DFT results

r2SCAN meta-GGA predicts that VWN2 (Pmm2) (-2.4% [001] uniaxial strain, lateral dimensions fixed) has a DOS near EF (about ±0.2 eV) of 0.450 states/eV per atom, an avg. Fermi velocity vF of 4.174 10⁵ m/s, a strain energy of 12.31 meV/atom and a stress along the uniaxial loading direction (positive for tension) of -17.52 GPa.
PBEsol0 gives Zn3CdSn2O8 (Pm) a calculated electronic band gap of 2.94 eV.
r2SCAN meta-GGA predicts that PbMg2SeTe2 (Imm2) has a formation energy of -0.86 eV/atom.
PET-OMat-S (machine-learned potential) predicts that Mg2Pb (Fm-3m) (under uniaxial strain of +2% in the [110] direction) has a softest optical mode frequency at q = 0 (negative if unstable) of 153.4 cm⁻¹.
GFN1-xTB (tight binding) predicts that CSi3 (R3m) has a GH of 62.08 GPa, a modulus of elasticity (Hill average) of 157.4 GPa, an elastic constant C11 of 183.5 GPa, an elastic constant C12 of 55.45 GPa, an elastic constant C13 of 72.26 GPa and an elastic constant C33 of 273.5 GPa.
PET-MAD-S 1.6 (machine-learned potential) gives HfMoN2 (P-6m2) (remark: without LO-TO splitting) an ω_max(Γ) of 656 cm⁻¹.
CHGNet 0.3.0 (machine-learned potential) gives Ta2O5 (Pmmn) (-1% isotropic strain within the (001) plane) a volume per atom of 14.0 Å³ per atom. As measured, unstrained Ta2O5 (Pmmm) has a volume of 12.73 Å³/atom (diffraction).
HSE06 hybrid DFT gives CsBr (Pm-3m) (lattice fixed to that of TlBr) a calculated min. direct gap of 5.771 eV. Experiment gives unstrained CsBr (CsCl type, Pm-3m) a band gap of 7.3 eV (mostly low-temperature values).